Calculated properties

| crystal | space group | case | method | volume [Å^3/atom] | expt. |
|---|---|---|---|---|---|
| tetragonal In2CO | I-42d | - | HISS | 15.9 | - |
| cubic Nb6InBi | Pm-3 | - | PET-OMAD-S (machine-learned potential) | 18.5 | - |
| ZnPbF6 | R-3 | - | SOGGA | 14.1 | volume 13.86 Å³/atom (diffraction) |
| monoclinic Ti3CN2 | Cm | - | r²SCAN | 10.1 | - |
| Zr6ScGa2C3 | C2/m | - | HISS | 17.4 | - |
| trigonal ordered Cd0.625Hg0.375S | P3m1 | (0001) in-plane biaxial strain of -2% | Stillinger-Weber (force field) | 24.3 | - |
| trigonal Cd3HgZn2Te6 | P3m1 | - | Stillinger-Weber (force field) | 31.9 | - |
| orthorhombic Ga2BP3 | Imm2 | - | GGA-PBEsol | 16.9 | - |
| orthorhombic BaCdPt2In | F222 | - | r2SCAN+D3(BJ)-ATM | 23.7 | - |
| InAl2GaAsSb3 | Pm | - | HSE06 | 28.9 | - |
| Na2Ga2SeTe3 | C2 | - | GGA-PBEsol | 31.1 | - |
| YAlSi | Cmcm | - | r2SCAN+D3(BJ) | 21.6 | volume 19.57 Å³/atom (diffraction) |
| monoclinic ordered Hg0.5Zn0.5PbTe2 | C2/m | - | PET-OMat-S (machine-learned potential) | 30.8 | - |
| tetragonal AgHg2GaS4 | I-42m | - | HSE06 | 23.8 | - |
| Ag3Si2 | R-3m | - | WC | 16.1 | - |
| In4AlN2P3 | R3m | - | SevenNet-l3i5 (machine-learned potential) | 20.6 | - |